Simulation summary

Q: What does MACE-MPA-0 (machine-learned potential) give for ordered MgTe0.25Se0.75 [P-43m]?
A: The shear modulus (Hill average) is 17.37 GPa, the Young's modulus (Hill average) is 46.25 GPa, the elastic constant C11 is 59.83 GPa, the elastic constant C12 is 38.67 GPa, the elastic constant C44 is 24.21 GPa and the Poisson's ratio (Hill average) is 0.331.

Q: What does DFT (PBEsol) give for a freestanding sheet of SSnTe (fixed MoSTe cell)?
A: The density of states within about 0.2 eV of the Fermi level is 0.875 states/eV per atom.

In the lab, Ca2O4Sn (Pbam) shows a volume of 13.02 Å³/atom (diffraction).
Task: estimate the DFT (PBE) result for Ca2O4Sn [Pbam].
Answer: volume 14 Å³/atom

Q: What does DFT (LDA) give for ordered InP0.5As0.5 [P-4m2] (remark: doubtful: the gap is so narrow that the bands may be crossed or inverted)?
A: The calculated band gap is 0.1 eV.

Experiment gives AsIn (F-43m) a volume of 27.79 Å³/atom (diffraction).
Task: estimate the PET-OMAD-S (machine-learned potential) result for wurtzite AsIn [P6_3mc].
Answer: volume 28 Å³/atom

Task: estimate the GFN1-xTB (tight binding) result for AgCl2Cu [P-4m2] (remark: doubtful: it relaxed to a cell whose proportions differ from the given one's by over 8%).
Answer: hole mass (harmonic mean over directions) 3.465 m_e, shear modulus (Hill average) 7.86 GPa, Young's modulus (Hill average) 22.43 GPa, elastic constant C11 62.99 GPa and elastic constant C12 39.86 GPa

Task: estimate the DFT (PBEsol) result for Ge5Si [I-4m2].
Answer: volume 22 Å³/atom

Q: What does HSEsol give for CdCr2Se4 spinel?
A: The largest spin moment on one atom is 2.982 μB.

Q: What does r2SCAN+rVV10 give for Ni2Th [Fd-3m]?
A: The energy of formation is -0.3 eV/atom.

Task: estimate the SevenNet-0 (machine-learned potential) result for Au4InSb [F-43m] (at p = 6 GPa).
Answer: volume 20 Å³/atom

Task: estimate the AM05 result for ClLiPY [R3m] (ε_biax = +2.25% in the (0001) plane, all other strains zero).
Answer: mean electron mass 0.87 m_e

Q: What does PBE0@PBE give for MgCdZn2Si2O8 [C2]?
A: The calculated smallest direct gap is 5.217 eV.

Task: estimate the PET-OMAD-S (machine-learned potential) result for ordered Ge0.9375Si0.0625 [P3m1] ((0001) in-plane biaxial strain of +2.4%).
Answer: energy relative to the unstrained cell 11.16 meV/atom and mean in-plane stress, positive in tension 3.170 GPa

Q: What does DFT (PBE) give for C2FeNiO6 [R-3] (remark: not the ground state)?
A: The net moment is 0.6 μB/atom.

Task: estimate the DFT (r2SCAN) result for Hf2WMoN4 [C2/m].
Answer: density of states within about 0.2 eV of the Fermi level 0.239 states/eV per atom

Q: What does DFT (PBE) give for ordered Hf0.5Zr0.5O2 [P-4m2] ((100) in-plane biaxial strain of +1.2%)?
A: The volume is 12 Å³/atom.

Q: What does GW (G0W0@PBEsol) give for AgLi7O4 [P-43m] (fixed NaLi7O4 cell)?
A: The calculated smallest direct gap is 4.473 eV.

Q: What does hybrid DFT (HSE06) give for a sheet of Zr2TiSe6 (remark: doubtful: the step to a band edge, which was taken from another method's bands, may not hold here)?
A: The electron affinity is 5.0 eV.

Task: estimate the revPBE result for IrPtSi4 [R-3m] (at p = 2 GPa).
Answer: density of states within about 0.2 eV of the Fermi level 0.201 states/eV per atom

When Ba2BiO6Ta (R-3) is measured, the band gap is 3.2 eV (film, 40 nm, optical absorption).
Q: What does GLLB-SC give for Ba2BiO6Ta [Pmm2] ([001] axis strained uniaxially by +2%)?
A: The calculated band gap is 3.5 eV.

Task: estimate the DFT (r2SCAN) result for ordered ZnS0.6Se0.4 [I-4m2].
Answer: mean electron mass 0.16 m_e

Task: estimate the hybrid DFT (HSE06) result for GaN2Y [P3m1].
Answer: calculated smallest direct gap 2.168 eV

Q: What does DFT (r2SCAN) give for SnGe4SeTe4 [Cm] (+2% biaxial strain in the (010) plane)?
A: The hole mass (harmonic mean over directions) is 0.216 m_e, the energy relative to the unstrained cell is 4.151 meV/atom and the mean in-plane stress, positive in tension is 1.214 GPa.

Task: estimate the DFT (PBE) result for AsInPt5 [P4/mmm].
Answer: volume 17 Å³/atom

Task: estimate the PBE+U result for NiO6Sn2Zn [R3].
Answer: net moment 0.0 μB/atom

Task: estimate the DFT (PBE) result for O3SnZn [R3c] (ε_biax = +3% in the (0001) plane, all other strains zero) (remark: without LO-TO splitting).
Answer: top optical phonon 580 cm-1

Task: estimate the mBJ result for O6Sr2TiZr [P4mm].
Answer: calculated smallest direct gap 3.314 eV

When unstrained LaLuO3 (perovskite, Pnma) is measured, the optical gap is 5.6 eV.
Task: estimate the PBE+D3(BJ) result for LaLuO3 [P3m1] ((0001) in-plane biaxial strain of -0.75%).
Answer: calculated smallest direct gap 4.418 eV

Q: What does DFT (PBEsol) give for SiGe [P-3m1] (-4.5% uniaxial strain along [0001])?
A: The mean transverse strain is 0.860 %.

Task: estimate the rigid-ion Morse (force field) result for orthorhombic BaO3Ti ((100) in-plane biaxial strain of -1%) (remark: doubtful).
Answer: energy relative to the unstrained cell 1.708 meV/atom and mean in-plane stress, positive in tension -2.186 GPa

Q: What does rSCAN give for CdHf4O10Zn [Amm2] (fixed CdZnGe4O10 cell)?
A: The calculated band gap is 4.1 eV.

Task: estimate the DFT (LDA) result for GaIn2P3 [Cm] (P1-ordered).
Answer: energy of formation -0.3 eV/atom